When MnSb4Se8 [#166] (+2.4% (0001) biaxial strain) is calculated with GGA-PBEsol, the strain perpendicular to the (0001) plane is -2.154 %. We ran MACE-MPA-0 (machine-learned potential) on AsGa5Se4 [#71] and found that its E_form is -0.3 eV/atom. When Pb7Se8Sn [#225] (+0.5% (001) biaxial strain) is calculated with r²SCAN, the E_strain is 0.572 meV/atom and the average of the two in-plane principal stresses (tension taken as positive) is 0.674 GPa. We ran vdW-DF-C09 on Ca2O3Zn [#164] and found that its G_H is 50.32 GPa, its Young's modulus (Voigt–Reuss–Hill average) is 133.7 GPa, its single-crystal elastic constant C11 is 202.5 GPa, its single-crystal elastic constant C12 is 108.3 GPa and its single-crystal elastic constant C13 is 78.09 GPa. When AsCs2H4O8P [#5] is calculated with optB88-vdW, the computed bandgap is 4.4 eV. We ran PET-MAD-S 1.6+D3(BJ) (machine-learned potential) on Mo2O8Zr [#12] (uniaxially strained by -1.6% along [001]) and found that its V/N is 14 Å³ per atom. In the lab, unstrained Mo2O8Zr (C2/c) shows a volume of 13.00 Å³/atom (diffraction). We ran HSE on Cd2Se3Te2Zn3 [#160] (at a pressure of 2 GPa) and found that its V/N is 27 Å³ per atom. When Cl2IRb [#194] is calculated with HSE, the E_form is -1.2 eV/atom. When Cl2IRb (Pnma) is measured, the formation enthalpy is -491.3 kJ/mol, or -1.273 eV/atom (powder, reaction calorimetry with aqueous silver nitrate).